Calculated properties

AgAuCuTe4V (P222) by PET-MAD-S 1.6 (machine-learned potential) -> shear sound speed (polycrystalline) 1.282 km/s, Θ_D (elastic) 138.2 K
MnTi3 (Immm) by HSEsol -> calculated electronic band gap 0.00 eV
ZrO2 (P42/nmc), at 15 GPa by GLLB-SC -> calculated direct gap E_g,dir 7.331 eV [experiment: ZrO2 (tetragonal, P42/nmc): smallest direct gap 5.87 eV (film, nanostructure, 5 nm layers in Al2O3 nanolaminate, Al2O3 absorption subtracted, optical transmission and reflection)]
Cd2CuInSe4 (Cm), +1% (010) biaxial strain by HSE06 -> calculated electronic band gap 0.64 eV [experiment: unstrained Cd2CuInSe4 (alloy, F-43m): band gap 1.05 eV]
AsPRu4Si2Sr2 (Amm2), uniaxial [010] strain of -3%, laterally clamped by PBEsol -> lowest optical phonon frequency at Γ (imaginary shown as negative) 122.2 cm-1
Au6Bi3SbSn2 (Amm2) by MACE-MPA-0 (machine-learned potential) -> compression modulus 64 GPa
ClN2Sr2 (C2/c) by HISS (remark: doubtful: a missing or small moment may come from starting with too little spin, or none) -> near-Fermi-level density of states (DOS, window half-width ≈ 0.2 eV) 0.128 states/eV per atom
Co5Mo2Pt (Amm2) by SevenNet-0 (machine-learned potential) -> enthalpy of formation -0.16 eV/atom
CaCu4Tl (F-43m) by r²SCAN -> average volume per atom 15.7 Å³/atom
InN (F-43m), +1% uniaxial strain along [110] by PBEsol on HSE06 bands+SOC -> directionally averaged electron mobility at 300 K 11910 cm² V⁻¹ s⁻¹, electron mobility parallel to the applied stress at 300 K 11440 cm² V⁻¹ s⁻¹, mean electron mobility transverse to the applied stress at 300 K 12150 cm² V⁻¹ s⁻¹ [experiment: unstrained InN (zincblende, F-43m): electron mobility 220 cm²/(V s) (300 K)]
AgPPb (R3m) by WC (remark: doubtful: the gap is so narrow that the bands may be inverted) -> m_h* (harmonic average over directions) 0.239 m_e
S2SeTeZn4 (I-4) by r²SCAN -> calculated electronic band gap 2.01 eV